Simulation summary

compound & space group & case & method & remark & result & experiment \\
\hline
Ge$_6$SiSn & I$\bar{4}$ & - & r²SCAN & - & volume 23.8 Å³/atom & - \\
Al$_4$Nb$_2$Y & I4/mmm & - & MACE-MPA-0 (machine-learned potential) & - & lowest optical phonon at the zone centre (negative if imaginary) 95.95 cm⁻¹ & - \\
NOZr$_3$ & R32 & - & SevenNet-0 (machine-learned potential) & - & bulk modulus 152 GPa & - \\
Cs$_2$F$_5$Mo & P4/mmm & ε$_{biax}$ = +1.5% in the (001) plane, all other strains zero & HLE17 & not the ground state & magnetic moment 0.38 μB/atom & - \\
CGe$_2$Si$_5$ & P3m1 & +0.75% shear, axes [11$\bar{2}$0] and [1$\bar{1}$00] & OFR2 & - & density of states within about 0.2 eV of the Fermi level 0.067 states/eV per atom & - \\
CdTi$_3$ & P6$_3$/mmc & - & r²SCAN & - & formation energy 0.05 eV/atom & - \\
BaIn$_3$Mg & I$\bar{4}$m2 & -0.5% (001) biaxial strain & r²SCAN & - & lowest optical phonon at the zone centre (negative if imaginary) 50.23 cm⁻¹ & - \\
T′-La$_2$O$_4$Pd & I4/mmm & with the lattice vectors of La$_2$CuO$_4$ & PET-OMat-S (machine-learned potential) & without LO-TO splitting & highest zone-center phonon 600 cm-1 & - \\
Br$_6$Li$_2$RbSb & R$\bar{3}$ & - & LDA & - & volume 31.3 Å³/atom & - \\
AsB$_2$P & Pmc2$_1$ & - & r²SCAN & - & density 4.193 g/cm³; mean distance to the nearest neighbour 1.984 Å; mean distance from P to its 4 nearest neighbours 1.973 Å; mean distance from As to its 4 nearest neighbours 2.062 Å & - \\
CoFeSb & P4/nmm & - & PET-OMat-S (machine-learned potential) & - & formation energy 0.04 eV/atom & - \\
Zn3ScS4 & Cmmm & - & HSE06 & - & calculated band gap 0.00 eV & - \\
FeRuY$_2$Zn & Imm2 & - & r2SCAN+rVV10 & - & formation energy -0.21 eV/atom & - \\
CoNiZn2 & I4/mmm & - & HSE06 & - & density of states within about 0.4 eV of the Fermi level 0.342 states/eV per atom & - \\
Mg3ZnO4 & Pm-3m & - & PBEsol & - & lowest optical phonon at the zone centre (negative if imaginary) 182.2 cm⁻¹; mean lattice thermal conductivity at 300 K 22.51 W/(m K); mean lattice thermal conductivity at 300 K with a single isotope of each element 23.43 W/(m K) & - \\
LiRuBi2O6 & R3 & - & PBEsol & not the ground state & elastic constant C13 36.84 GPa; elastic constant C33 86.64 GPa; elastic constant C44 38.19 GPa; largest spin moment on one atom 1.391 μB; Poisson's ratio (Hill average) 0.285; longitudinal speed of sound in a polycrystal 3.847 km/s & - \\
δ′-niobium mononitride & - & under 2.5 GPa & r²SCAN & - & volume 10.6 Å³/atom & NbN (P63/mmc) at ambient pressure: volume 10.55 Å³/atom (diffraction) \\
Al3NbO7 & Cmcm & - & r²SCAN & - & formation energy -2.83 eV/atom & - \\
In2SbAlAs4 & R3m & - & PET-OMAD-S (machine-learned potential) & - & elastic constant C44 18.94 GPa; Poisson's ratio (Hill average) 0.387; longitudinal speed of sound in a polycrystal 3.580 km/s; transverse speed of sound in a polycrystal 1.538 km/s; elastic Debye temperature 170.6 K & - \\
AlAsGa$_3$Sb$_3$ & P3m1 & uniaxial strain ∥ [11$\bar{2}$0]: -3% & PET-OMAD-S (machine-learned potential) & without LO-TO splitting & highest zone-center phonon 327 cm-1 & - \\
In$_2$Mg$_6$Sr & P4/mmm & - & TM & - & density of states within about 0.4 eV of the Fermi level 0.418 states/eV per atom & - \\
Ca$_2$O$_3$Sr & P$\bar{3}$m1 & - & LDA & - & formation energy -3.26 eV/atom & - \\
NaPZn & P$\bar{6}$m2 & - & AM05 & - & formation energy -0.36 eV/atom & - \\
BaGaInMg$_2$ & Fmm2 & - & r²SCAN & - & lattice constant a 6.780 Å; lattice constant b 6.809 Å; lattice constant c 12.06 Å; density 4.421 g/cm³; mean distance to the nearest neighbour 2.961 Å; mean distance from Ba to its 16 nearest neighbours 3.759 Å & - \\